Computed values

compound; space group; case; measured; theory; remark; result
orthorhombic CuCoTi; #63; -; -; AM05; -; N(E) within ~0.2 eV of EF 0.432 states/eV per atom
LaIn2BiTe4; P2/m; +3.6% biaxial strain in the (001) plane, other dimensions held; -; SevenNet-l3i5 (machine-learned potential); without LO-TO splitting; highest-frequency Γ mode without LO–TO splitting 103 1/cm
orthorhombic Ir2Ta2La; #69; -; -; HSE06; -; calculated band gap 0.00 eV
orthorhombic HfGeO4; #31; -; HfGeO4 (I41/a): volume = 10.34 Å³/atom (diffraction); PBEsol; -; average volume per atom 10.9 Å³/atom
tetragonal ordered Ta0.5Nb1.5Se; #99; (001)-plane biaxial strain: +3%; -; r2SCAN+D3(BJ); without LO-TO splitting; highest-frequency Γ mode without LO–TO splitting 260 1/cm
monoclinic CuY3O6; #10; -; -; r2SCAN; -; average bond length from Y to its 6 closest atoms 2.313 Å
orthorhombic Pd2Nb; #71; -; -; r2SCAN; -; "N(E) within ~0.2 eV of EF 0.589 states/eV per atom; average Fermi velocity 5.709 10⁵ m/s"
ZnSn4Se5; I4; -; -; r2SCAN; doubtful: the gap is so narrow that the bands may be crossed or inverted; calculated direct gap Eg,dir 0.555 eV
monoclinic CrSc2N3; #12; -; -; optPBE-vdW; -; average volume per atom 10.7 Å³/atom
BaZnPt2O6; Amm2; -; -; PBEsol; -; hole effective mass (harmonic mean over directions) 3.173 m_0
tetragonal ordered Hf1.5Ti0.5Pd; #99; -; -; SCAN; -; N(E) within ~0.4 eV of EF 0.656 states/eV per atom
cubic InPd4Lu; #216; -; -; r2SCAN; -; average volume per atom 17.6 Å³/atom
hexagonal Ni3SnGe2; #191; -; -; r2SCAN; -; E_form -0.19 eV per atom
pyrochlore Sc2Si2O7; -; -; Sc2Si2O7 (C2/m): volume = 11.47 Å³/atom (diffraction); HSE06; -; average volume per atom 9.1 Å³/atom
Al3NP2; P3m1; -; -; SCAN+rVV10; -; hole effective mass (harmonic mean over directions) 0.394 m_0
tetragonal AlGaPN; #115; -; -; r2SCAN; -; "N(E) within ~0.2 eV of EF 0.059 states/eV per atom; GH 75.53 GPa; Hill Young's modulus EH 189.2 GPa; C11 246.6 GPa; C12 45.52 GPa; C13 95.73 GPa"